First-principles data

[r²SCAN+U] CuV2O6 (P-1): cell volume per atom = 12.3 Å³ per atom
[r²SCAN+rVV10] LiSn2As3 (Cc) (remark: with most of the surface rearranged): equilibrium crystal shape (ECS) elongation = 1.05, equilibrium crystal shape (ECS) flatness = 1.03, relative area of the most exposed facet family in the Wulff construction = 25 %, ECS sphericity = 0.95
[r²SCAN+U] Lu16Cu15MnO48 (P1) (remark: the magnetic order is undecided): total magnetic moment per atom = 0.05 μB per atom
[r²SCAN+rVV10] (102) Hg2CdZnS4 surface (I-42m): semilocal ionization energy = 6.00 eV, EA (semi-local DFT) = 5.25 eV
[HSE] MgAl2O4 spinel: εs = 8.0 [experiment: static permittivity = 7.9 (polycrystal, 96.6% dense, 295 K, Hakki-Coleman microwave resonator)]
[r²SCANh] Y27SiN26 (Fm-3m): mass per unit volume = 5.74 g/cm³, E_compound − E_competing phases = 86 meV per atom
[HSE] Ag2CdSnTe2Se2 (C2): theoretical E_gap = 0.67 eV
[r²SCAN] (100) CsPaO3 surface (Pm-3m): surface energy per unit area = 0.69 J m⁻²
[r²SCAN+rVV10] (100) C12N2F10 surface (C2/c): E_vac − E_VBM = 6.09 eV
[r²SCAN] Cu3Au2 (P4/m): cell volume per atom = 14.0 Å³ per atom
[HSE] Ge2As2Se5 (P-3m1): theoretical E_gap = 0.60 eV
[r²SCAN] NaGdF4 (P1): bulk modulus B = 81 GPa